Calculations on VF₂ (vanadium difluoride) [No. 136] with DFT (PBE) yield a largest on-site spin moment of 2.699 μ_B. With DFT (PBEsol), we obtain for the (0001) surface of Li2MnO2 [P-3m1] (5.2 Å film) a largest on-site spin moment of 4.393 μ_B. With r2SCAN meta-GGA, we obtain for a Ce1 Na2 Se4 Y1(010) slab [No. 12] (slab thickness = 4.2 Å) a largest on-site spin moment of 0.976 μ_B. Calculations on Al substituting for C in Si2CO6 [C2] (1 in 4) with DFT (PBEsol) yield a largest on-site spin moment of 0.114 μ_B. With PBE+D3, we obtain for a neutral vacancy on the arsenic sublattice in As1 B2 Sb1 [No. 115] (cell size N_atoms = 32) a largest on-site spin moment of 0.232 μ_B. With PW91, we obtain for the (100) surface of VSnO4 [Cmmm] (6.5 Å film) a largest on-site spin moment of 1.036 μ_B. Calculations on the (11-20) surface of CdMnTe2 [R3m] (6.9 Å film) with DFT (PBE) (remark: not the ground state) yield a largest on-site spin moment of 4.302 μ_B. With DFT-LDA, we obtain for MnAl₂O₄ (manganese(II) aluminate) [No. 141] a largest on-site spin moment of 4.284 μ_B. Experiment gives MnAl2O4 (cubic, Fd-3m) an ordered moment of 3.91 μB (for Mn, 4.2 K). Calculations on Mo1 Rb4 S4 [No. 215] with DFT (PBE) yield a largest on-site spin moment of 1.603 μ_B. Calculations on germanium replacing aluminum in w-aluminium nitride (1-in-18 doping, with -0.5% equibiaxial strain parallel to (0001)) with r2SCAN+rVV10 yield a largest on-site spin moment of 0.194 μ_B. Calculations on a neutral vacancy on the antimony sublattice (site 1 of 2) in Al7 As2 P3 Sb2 [No. 160] (cell size N_atoms = 56) with r2SCAN meta-GGA yield a largest on-site spin moment of 0.073 μ_B. Calculations on indium replacing zinc in Se3 Te1 Zn4 [No. 215] (sublattice concentration 1/16) with PW91 yield a largest on-site spin moment of 0.130 μ_B. Calculations on a (100) slab of CrTaO₄ (chromium(III) tantalate) [No. 31] (slab thickness = 9.1 Å) with HSE06 hybrid DFT yield a largest on-site spin moment of 2.383 μ_B. Calculations on KFeS₂ (potassium iron disulfide) [No. 15] with DFT (PBE) yield a largest on-site spin moment of 2.745 μ_B. As measured, it has an ordered moment of 2.43 μB (powder, for Fe, neutron diffraction). With r2SCAN meta-GGA, we obtain for spinel CdCr2Se4 [Fd-3m] a largest on-site spin moment of 3.167 μ_B. Calculations on filled skutterudite LaFe₄Sb₁₂ with DFT (PBE) yield a largest on-site spin moment of 0.323 μ_B. Calculations on Al2 Bi1 O6 Ru1 [No. 146] with TPSS yield a largest on-site spin moment of 0.765 μ_B. Calculations on barium replacing potassium in high-pressure rhombohedral KO₃Cl (sublattice concentration 1/7) with revPBE yield a largest on-site spin moment of 0.046 μ_B. Calculations on a (010) slab of FeNbO₄ (ferric niobate) [No. 65] (slab thickness = 13.4 Å) with DFT (PBEsol) (remark: not the ground state) yield a largest on-site spin moment of 3.927 μ_B. With DFT (PBE), we obtain for a (0001) slab of Ni₂O₃ (dinickel trioxide) [No. 167] (slab thickness = 6.6 Å) a largest on-site spin moment of 1.080 μ_B, a total density of states (TDOS) at E_F of 0.262 states/eV per atom and a spin polarization near the Fermi level of 54.32 %. Calculations on CrMn2O6 [Cmce] with PBE+D3(BJ) yield a largest on-site spin moment of 2.808 μ_B. Calculations on the (11-20) surface of CuCrS2 [R3m] (3.5 Å film) with DFT (PBEsol) yield a largest on-site spin moment of 2.828 μ_B. Calculations on the neutral zinc self-interstitial in S1 Se5 Zn6 [No. 156] (cell size N_atoms = 48) with PBE+D3(BJ) yield a largest on-site spin moment of 0.000 μ_B. With LDA (VWN), we obtain for CdCl2-type cobalt dichloride a largest on-site spin moment of 2.466 μ_B. In the lab, it shows an ordered moment of 3 μB (for Co, neutron diffraction).